DFT results

compound & space group & system & method & remark & result & measured \\
\hline
BaYAs & I4/mmm & +2% biaxial strain in the (110) plane & PBEsol & - & average DOS within approximately ±0.2 eV of the Fermi level 1.065 states/eV per atom & - \\
RhCu & Cmmm & at 12 GPa & PBE & - & average DOS within approximately ±0.2 eV of the Fermi level 1.221 states/eV per atom; mean carrier speed at the Fermi energy 3.551 10⁵ m/s & - \\
RuCoSi₂Sb₂ & R3m & - & PBEsol & - & average DOS within approximately ±0.2 eV of the Fermi level 0.315 states/eV per atom & - \\
Hf2CN & P4/mmm & at 8 GPa & r2SCAN & - & average DOS within approximately ±0.2 eV of the Fermi level 0.197 states/eV per atom; mean carrier speed at the Fermi energy 9.814 10⁵ m/s & - \\
ZrTiN₂ & P4/mmm & - & WC & - & average DOS within approximately ±0.2 eV of the Fermi level 0.428 states/eV per atom & - \\
MoReS₂Se₂ & P6̄m2 & uniaxial strain ε = -1.5% along [112̄0] & optB88-vdW & - & average DOS within approximately ±0.2 eV of the Fermi level 0.435 states/eV per atom; elastic strain energy 1.755 meV atom⁻¹; σ (uniaxial, tension positive) -2.353 GPa & - \\
InGa₂NAs₂ & P3m1 & - & PBEsol & - & average DOS within approximately ±0.2 eV of the Fermi level 0.133 states/eV per atom & - \\
AuCu3-type YIn₃ & Pm3̄m & - & PW91 & - & average DOS within approximately ±0.2 eV of the Fermi level 0.459 states/eV per atom; Voigt–Reuss–Hill shear modulus 24.16 GPa; E_Hill 63.07 GPa; elastic stiffness constant C11 84.51 GPa; elastic stiffness constant C12 38.69 GPa; elastic stiffness constant C44 25.03 GPa & - \\
RuCo₂Cu & Cm & (100) in-plane biaxial strain of -3% & LDA & - & average DOS within approximately ±0.2 eV of the Fermi level 1.432 states/eV per atom; mean carrier speed at the Fermi energy 2.225 10⁵ m/s; spin polarisation of the electronic states near the Fermi level -13.91 %; largest local magnetic moment (spin contribution) 1.319 μ_B & - \\
Pb₄C₃Ge & R3m & - & rVV10 & - & average DOS within approximately ±0.2 eV of the Fermi level 0.239 states/eV per atom & - \\
FeNiB & Fmmm & uniaxial strain ε = +3% along [001] & LDA (VWN) & - & average DOS within approximately ±0.2 eV of the Fermi level 0.889 states/eV per atom; spin polarisation of the electronic states near the Fermi level -8.99 %; largest local magnetic moment (spin contribution) 1.293 μ_B & - \\
orthorhombic nickel monosilicide & Pnma & (001) in-plane biaxial strain of +1.2% & rSCAN & - & average DOS within approximately ±0.2 eV of the Fermi level 0.233 states/eV per atom & - \\
Na₂BaNBr & P4/mmm & - & r2SCAN & - & average DOS within approximately ±0.2 eV of the Fermi level 0.252 states/eV per atom & - \\
NiSBr & Pmmn & - & PBEsol & - & average DOS within approximately ±0.2 eV of the Fermi level 0.567 states/eV per atom & - \\
1T-niobium ditelluride & P3̄m1 & - & LDA & - & average DOS within approximately ±0.2 eV of the Fermi level 0.659 states/eV per atom & - \\
WTaN₂ & P3m1 & at the lattice parameters of WMoN₂ & PBE & - & average DOS within approximately ±0.2 eV of the Fermi level 0.753 states/eV per atom & - \\
rock-salt InP & Fm-3m & - & revTPSS & - & average DOS within approximately ±0.2 eV of the Fermi level 0.517 states/eV per atom; mean carrier speed at the Fermi energy 7.157 10⁵ m/s; energy relative to wurtzite 142.7 meV atom⁻¹ & - \\
ZnCdAl & P4mm & - & PBE+D3(BJ) & - & average DOS within approximately ±0.2 eV of the Fermi level 0.285 states/eV per atom; mean carrier speed at the Fermi energy 10.44 10⁵ m/s & - \\
Fe6PtNi & P4/mmm & +0.75% uniaxial strain along [110] & SCAN & - & average DOS within approximately ±0.2 eV of the Fermi level 0.601 states/eV per atom; spin polarisation of the electronic states near the Fermi level -60.32 %; largest local magnetic moment (spin contribution) 2.962 μ_B & - \\
NaDyS₂ & R3̄m & - & LDA & - & average DOS within approximately ±0.2 eV of the Fermi level 3.653 states/eV per atom; mean carrier speed at the Fermi energy 0.178 10⁵ m/s; spin polarisation of the electronic states near the Fermi level -100 %; largest local magnetic moment (spin contribution) 4.809 μ_B & - \\
Ba2CoWO6 & Fm-3m & +0.75% biaxial strain in the (001) plane & r2SCAN+rVV10 & doubtful: the cells may be in different spin or electronic states, so their differences needn't come from the stated change & average DOS within approximately ±0.2 eV of the Fermi level 0.301 states/eV per atom & - \\
TaW₂Si₆ & C2/m & - & LDA & - & average DOS within approximately ±0.2 eV of the Fermi level 0.243 states/eV per atom & - \\
MnCoSn₂ & Fm3̄m & - & PBEsol & not the ground state & average DOS within approximately ±0.2 eV of the Fermi level 1.482 states/eV per atom; mean carrier speed at the Fermi energy 2.156 10⁵ m/s; spin polarisation of the electronic states near the Fermi level -55.56 %; largest local magnetic moment (spin contribution) 2.532 μ_B & - \\
NiPt & P3m1 & (112̄0) in-plane biaxial strain of -1.6% & PBE & - & average DOS within approximately ±0.2 eV of the Fermi level 1.514 states/eV per atom; spin polarisation of the electronic states near the Fermi level -59.90 %; largest local magnetic moment (spin contribution) 0.800 μ_B; elastic strain energy 7.965 meV atom⁻¹; mean in-plane stress σ_∥ (positive = tensile) -5.801 GPa & unstrained Ni0.5Pt0.5 (alloy, Fm-3m): ordered moment = 0.28 μB (for Ni, magnetic diffuse neutron scattering) \\
Ta₂Nb₄C₃ & C2/m & C2/m ordering, 39% unlike pairs & PBEsol & - & average DOS within approximately ±0.2 eV of the Fermi level 0.338 states/eV per atom; ΔE relative to the C2/m ordered structure (50% unlike pairs) 0.105 meV atom⁻¹ & - \\
D019 Ti₃Sn & - & - & PBEsol & - & average DOS within approximately ±0.2 eV of the Fermi level 1.024 states/eV per atom & - \\
α-titanium & - & - & r2SCAN & - & average DOS within approximately ±0.2 eV of the Fermi level 0.836 states/eV per atom; mean carrier speed at the Fermi energy 3.344 10⁵ m/s & - \\
CSi3 & P3m1 & - & GFN1-xTB (tight binding) & - & average DOS within approximately ±0.2 eV of the Fermi level 0.131 states/eV per atom & - \\
NaMoC₃ & Pm3̄m & - & PBEsol & - & average DOS within approximately ±0.2 eV of the Fermi level 0.660 states/eV per atom & - \\
ReSSe & P-3m1 & +1% biaxial strain in the (0001) plane & rev-vdW-DF2 & - & average DOS within approximately ±0.2 eV of the Fermi level 0.650 states/eV per atom & - \\
NbWS₃Se & - & two-dimensional structure & PBEsol & - & average DOS within approximately ±0.2 eV of the Fermi level 0.526 states/eV per atom & - \\
RuCoNiSi₆ & P3m1 & (0001) in-plane biaxial strain of -0.75% & PBE & - & average DOS within approximately ±0.2 eV of the Fermi level 0.386 states/eV per atom; elastic strain energy 1.035 meV atom⁻¹; mean in-plane stress σ_∥ (positive = tensile) -1.565 GPa & - \\